Calculated properties

With r²SCAN+D3(BJ), we obtain for Ga₈Se₅S₃ in P3m1, No. 156 an E_f of -0.73 eV per atom.
Experiment gives MoB2 (hexagonal, P6/mmm) a formation enthalpy of -96.2 kJ/mol (298 K). Calculations on β-molybdenum diboride with SevenNet-0 (machine-learned potential) yield an E_f of -0.52 eV per atom.
Calculations on Al₅P₃AsSb in R3m, No. 160 with DFT-LDA (remark: doubtful: it includes the strain energy of another functional's geometry) yield an E_f of -0.44 eV per atom.
In the lab, BiSe (P-3m1) shows a formation enthalpy of -46.1 kJ/mol, or -0.2389 eV/atom (298.15 K). Calculations on bismuth monoselenide in P6₃/mmc, No. 194 with r2SCAN meta-GGA (remark: doubtful: it includes the strain energy of another functional's geometry) yield an E_f of -0.10 eV per atom.
As measured, NiP2 (C2/c) has a formation enthalpy of -129 kJ/mol (powder, thermochemical tables). With DFT (PBE), we obtain for monoclinic nickel diphosphide an E_f of -0.38 eV per atom.
Calculations on CuAu-ordered GaInP₂ in P-4m2, No. 115 with rSCAN (remark: doubtful: it includes the strain energy of another functional's geometry) yield an E_f of -0.42 eV per atom.
With PET-OMat-S (machine-learned potential), we obtain for Ta2Si6CGe7 in P3m1 an E_f of 0.43 eV per atom.
With PBEsol+D3(BJ), we obtain for Ag2Ga2SSe3 in P3m1 (remark: doubtful: it includes the strain energy of another functional's geometry) an E_f of -0.02 eV per atom.
Calculations on NbHfO₄ in P2₁2₁2, No. 18 with DFT (PBEsol) yield an E_f of -3.07 eV per atom.
In experiments on CsCl (Pm-3m), the formation enthalpy is -442.9 kJ/mol (compiled standard enthalpy). With PET-OMAD-S (machine-learned potential), we obtain for rock-salt CsCl in Fm-3m an E_f of -2.01 eV per atom.
With DFT-LDA, we obtain for W₂TaSi₆ in C2/m, No. 12 (remark: doubtful: it includes the strain energy of another functional's geometry) an E_f of -0.45 eV per atom.
With SevenNet-l3i5 (machine-learned potential), we obtain for RuZr₂HfN₂ in Amm2, No. 38 an E_f of -0.90 eV per atom.
With PET-OMAD-S (machine-learned potential), we obtain for Nb₃Ti₃C₄ in P3m1, No. 156 an E_f of -0.61 eV per atom.
With DFT (PBE), we obtain for MoReS₃Se in P3m1, No. 156 (remark: doubtful: it includes the strain energy of another functional's geometry) an E_f of -0.50 eV per atom.
Calculations on SnGeO4 in P-421m with MACE-MPA-0+D3(BJ) (machine-learned potential) yield an E_f of -1.88 eV per atom.
Calculations on SbGa₄P₃As₂ in R3m, No. 160 with DFT (PBEsol) yield an E_f of -0.15 eV per atom.
Calculations on In5P3As2 in R3m with PET-OMat-S+D3(BJ) (machine-learned potential) yield an E_f of -0.17 eV per atom.
Calculations on YCrGe3 in P63/mmc (spins ferromagnetic) with DFT (PBEsol) yield an E_f of -0.41 eV per atom.
With MS2, we obtain for AuSbTe₂ in P3m1, No. 156 (remark: doubtful: it includes the strain energy of another functional's geometry) an E_f of 0.15 eV per atom.
Calculations on MnNd₂As₂ in Cmcm, No. 63 with DFT (PBE) yield an E_f of -0.98 eV per atom.
Calculations on Al₂GaYN₄ in Pm, No. 6 with WC (remark: doubtful: it includes the strain energy of another functional's geometry) yield an E_f of -1.11 eV per atom.
Calculations on NiFeF₄ in Cmmm, No. 65 with DFT (PBEsol) yield an E_f of -1.97 eV per atom.
With PET-OMat-S (machine-learned potential), we obtain for Si₃CGe₂ in I-4m2, No. 119 an E_f of 0.27 eV per atom.
With MACE-MPA-0 (machine-learned potential), we obtain for NaGaO2 in P3m1 an E_f of -1.73 eV per atom.
Calculations on ReMoS₄ in P-6m2, No. 187 with revPBE (remark: doubtful: it includes the strain energy of another functional's geometry) yield an E_f of -0.46 eV per atom.
Calculations on K3Rb3Bi2 in P-6m2 with r²SCAN+D3(BJ) (remark: doubtful: it includes the strain energy of another functional's geometry) yield an E_f of -0.49 eV per atom.
With revPBE, we obtain for NbTaSi₂ in R-3m, No. 166 (remark: doubtful: it includes the strain energy of another functional's geometry) an E_f of -0.13 eV per atom.
Calculations on Pb2Au3Sb3O8 in R32 with SevenNet-0 (machine-learned potential) yield an E_f of -0.58 eV per atom.
With r2SCAN meta-GGA, we obtain for NbTaO₅ in Pm, No. 6 an E_f of -3.01 eV per atom.
Calculations on Al₃PAsSb in Cm, No. 8 with PBE+D3(BJ) (remark: doubtful: it includes the strain energy of another functional's geometry) yield an E_f of -0.34 eV per atom.
Calculations on Al₆CuPt₂NiCo₂ in Pmm2, No. 25 with DFT-LDA (remark: doubtful: it includes the strain energy of another functional's geometry) yield an E_f of -0.68 eV per atom.
Calculations on TiZn2 in P63/mmc with DFT (PBE) yield an E_f of -0.19 eV per atom.